{"compound": "CuGaN2Rb", "space_group": "No. 115", "system": "+3% [001] uniaxial strain, lateral dimensions fixed", "method": "LDA", "calculated bandgap energy [eV]": 0.0}
{"compound": "HfZrCl8", "space_group": "P2", "method": "r2SCAN+D3(BJ)", "calculated bandgap energy [eV]": 4.0}
{"compound": "rocksalt sodium hydride", "system": "(001) biaxial strain, ε∥ = -2.25%, ε⊥ = 0", "method": "HSE06@PBE", "calculated bandgap energy [eV]": 4.9}
{"compound": "AuCoIn2Li4", "space_group": "No. 160", "method": "PBEsol", "calculated bandgap energy [eV]": 0.0}
{"compound": "O7ScSi2Y", "space_group": "No. 5", "method": "HSE06", "calculated bandgap energy [eV]": 6.6}
{"compound": "ReO3-type tungstia", "system": "-1% (001) biaxial strain", "method": "GW (G0W0@PBE)", "calculated bandgap energy [eV]": 0.9, "experimental value": "WO3 (P21/c): band gap = 2.7 eV (n-type)"}
{"compound": "HfS2Se2Sn", "space_group": "No. 156", "system": "-1.2% (0001) biaxial strain", "method": "PBE", "calculated bandgap energy [eV]": 0.5}
{"compound": "AuInNi2Sb", "space_group": "No. 156", "method": "WC", "calculated bandgap energy [eV]": 0.0}
{"compound": "ditantalum pentoxide", "space_group": "No. 59", "system": "at p = 10 GPa", "method": "PBE", "calculated bandgap energy [eV]": 2.3, "experimental value": "Ta2O5 (phase not stated) at ambient pressure: band gap = 3.9 eV"}
{"compound": "TaNO", "space_group": "C2/m", "method": "PBE", "calculated bandgap energy [eV]": 2.3, "experimental value": "band gap = 2.03 eV (powder, optical)"}
{"compound": "ordered InSb0.25P0.75", "space_group": "No. 215", "system": "+2.4% (001) biaxial strain", "method": "PBE", "calculated bandgap energy [eV]": 0.0}
{"compound": "Sn4GeSeTe4", "space_group": "R3m", "method": "PBEsol", "calculated bandgap energy [eV]": 0.2}
{"compound": "ZnO", "space_group": "P42/mnm", "system": "-2.25% uniaxial strain along [100]", "method": "MS2", "calculated bandgap energy [eV]": 0.7, "experimental value": "unstrained ZnO (P63mc): band gap = 3.3 eV (298 K)"}
{"compound": "AlSn2", "space_group": "No. 139", "system": "-1.5% [110] uniaxial strain", "method": "PBE", "calculated bandgap energy [eV]": 0.0}
{"compound": "C2NbSc", "space_group": "No. 166", "system": "+0.5% (0001) biaxial strain", "method": "AM05", "calculated bandgap energy [eV]": 0.0}
{"compound": "BaAg2Se2", "space_group": "I4/mmm", "system": "+2% biaxial strain in the (001) plane", "method": "r²SCAN", "calculated bandgap energy [eV]": 1.0}
{"compound": "As2B3InN2", "space_group": "No. 156", "method": "PBEsol", "calculated bandgap energy [eV]": 0.0}
{"compound": "fcc cobalt metal", "method": "PBE+rVV10L", "calculated bandgap energy [eV]": 0.0, "experimental value": "band gap = 0 eV (A1, metallic, no gap)"}
{"compound": "alpha-trisilicon tetranitride", "system": "-3% (0001) biaxial strain", "method": "HSE06@PBE", "calculated bandgap energy [eV]": 6.6, "experimental value": "unstrained Si3N4 (P31c): optical gap = 5.6 eV (powder, diffuse reflectance edge)"}
{"compound": "SbScSeTe2", "space_group": "No. 11", "method": "r2SCAN+D3(BJ)", "calculated bandgap energy [eV]": 1.0}
{"compound": "Sr2NbRuO6", "space_group": "I4/m", "method": "LDA", "calculated bandgap energy [eV]": 0.0}
{"compound": "CsCl-type AuZn", "system": "(001) biaxial strain, ε∥ = -3.6%, ε⊥ = 0", "method": "PBEsol+SOC", "calculated bandgap energy [eV]": 0.0, "experimental value": "unstrained AuZn (CsCl type, Pm-3m): band gap = 0 eV (a metal, no gap)"}
{"compound": "TlCl", "space_group": "Fm-3m", "method": "HSE06@PBE", "calculated bandgap energy [eV]": 3.3, "experimental value": "TlCl (CsCl structure, Pm-3m): band gap = 3.25 eV (4.2 K, indirect, X6+ to R6-)"}
{"compound": "Ag2Sn2Sr", "space_group": "No. 139", "method": "PBEsol", "calculated bandgap energy [eV]": 0.0}